Crystal	Symmetry	System	lab value	Method	Remark	Result
VOCl (vanadium(III) oxychloride)	Pmmn	-	volume 16.44 Å³/atom (diffraction)	PBE+D3	-	volume 15.4 Å³ per atom
rhombohedral antimony telluride	R-3m	-	formation enthalpy -56.5 kJ/mol, or -0.117 eV/atom (rhombohedral, 298 K)	r2SCAN, corrected for spin-orbit coupling	-	formation energy -0.12 eV per atom
antifluorite sodium selenide	Fm-3m	-	a = 6.809 Å (antifluorite)	PBE0	-	lattice constant a 6.794 Å
Tl4Nb2S11	P-1	-	-	vdW-DF-cx	-	lattice constant a 7.678 Å; lattice constant b 8.790 Å; lattice constant c 13.142 Å; cell angle α 73.06 degrees; cell angle β 88.65 degrees; cell angle γ 85.94 degrees
half-Heusler MnNiSb	-	-	-	HSEsol	-	formation energy -0.48 eV per atom
β-iron monoboride	Pnma	-	formation enthalpy -71.13 kJ/mol (298 K)	optB88-vdW	-	formation energy -0.33 eV per atom
rutile-type chromium dioxide	-	-	-	PBE+U	-	longitudinal speed of sound 8.54 km/s; transverse speed of sound 4.70 km/s; Debye temperature 714 K
LiGaSe2 (lithium gallium selenide)	Pna2_1	-	-	r2SCANh	-	formation energy -1.09 eV per atom
cubic silicon pyrophosphate	Pa-3	-	-	HSEsol	-	computed band gap 8.07 eV
Sm2O3	C2/m	on the r2SCAN structure	Sm2O3 (B-form, C2/m): optical gap 5.04 eV (film, 298 K, UV absorption edge)	G0W0 and the Bethe-Salpeter equation, for the lowest exciton, which may be dark or indirect	estimated for the indirect exciton, with the direct one at 5.38 eV; 4f levels left out	computed optical gap 5.24 eV
Ir3Ge7-type molybdenum antimonide	-	-	-	AM05	-	volume 21.6 Å³ per atom
monoclinic cesium dihydrogen phosphate	P2_1/m	-	formation enthalpy -374 kcal/mol (298 K)	BEEF-vdW	-	formation energy -1.80 eV per atom
half-Heusler titanium cobalt antimonide	F-43m	-	-	OFR2	-	volume 16.5 Å³ per atom
h-lutetium manganite	P6_3cm	-	volume 11.96 Å³/atom (293 K, diffraction)	optB86b-vdW	-	volume 11.9 Å³ per atom
hexagonal tungsten carbide	-	-	volume 10.38 Å³/atom (diffraction)	DFT (PBEsol)	-	volume 10.3 Å³ per atom
CsMnBr3 (cesium manganese bromide)	P6_3/mmc	-	-	r2SCAN meta-GGA	-	cohesive energy 3.20 eV per atom
IrAs3	Im-3	-	-	RPBE	-	formation energy -0.35 eV per atom
Zr5Sn3	P63/mcm	-	formation enthalpy -570 kJ/mol	rVV10	-	formation energy -0.50 eV per atom
EuZnGeS4	Fddd	-	EuZnGeS4 (orthorhombic, Fdd2): band gap 2.26 eV (single crystal)	r2SCAN+rVV10	-	computed band gap 0.00 eV
cubic calcium titanate	Pm-3m	-	CaTiO3 (orthorhombic perovskite, Pnma): smallest direct gap 3.5 eV (Gamma-Gamma, approximate)	B3LYP	-	computed least direct gap 4.16 eV
Ca5(BO3)3F	Cm	-	-	rev-vdW-DF2	-	formation energy -3.17 eV per atom
V2CAs	P6_3/mmc	-	Debye temperature 444 K (211 MAX phase, calorimetric)	r2SCAN meta-GGA	-	longitudinal speed of sound 7.64 km/s; transverse speed of sound 4.41 km/s; Debye temperature 637 K
kagome-staircase nickel orthovanadate	-	-	a = 5.936, b = 11.42, c = 8.24 Å (on the paper's own axes)	r2SCANh	-	lattice constant a 5.887 Å; lattice constant b 11.353 Å; lattice constant c 8.194 Å
chalcopyrite zinc silicon phosphide	I-42d	-	bulk modulus 97.5 GPa (powder)	PET-OMat, Reuss's bound at 300 K, on a structure that the potential relaxed and DFT didn't	-	bulk modulus 81 GPa
PbCu2O2	C2/c	-	a = 8.223, b = 8.289, c = 6.015 Å (diffraction, on the paper's own axes)	r2SCAN meta-GGA	-	lattice constant a 8.125 Å; lattice constant b 8.349 Å; lattice constant c 6.013 Å; cell angle β 132.51 degrees
Li3BO3	P21/c	-	-	r2SCAN+D3	-	electronic permittivity 2.55
rock-salt potassium bromide	-	-	KBr (Fm-3m): highest zone-centre phonon 115 cm⁻¹ (film, far-infrared transmission)	HSEsol	without LO-TO splitting	highest zone-center phonon frequency 114 cm⁻¹
spinel cadmium ferrite	-	-	-	rev-vdW-DF2	-	spin moment of Fe 3.56 μB
kamiokite (Fe2Mo3O8)	-	-	ordered moment 4.61 μB (hexagonal polar, for Fe, 1.7 K, neutron powder diffraction)	DFT (PBE)	-	spin moment of Fe 3.32 μB
half-Heusler zirconium nickel tin	F-43m	-	volume 19.04 Å³/atom (diffraction)	PBE0	-	volume 18.9 Å³ per atom
CuSO4·5H2O	P-1	-	formation enthalpy -2279.7 kJ/mol for CuSO4(H2O)5 (chalcanthite, 298 K)	BEEF-vdW	-	formation energy -0.97 eV per atom
FeSi-type PtAl	-	-	formation enthalpy -199.9 kJ/mol (quoted from the de Boer and Pretorius compilations)	AM05	-	formation energy -1.04 eV per atom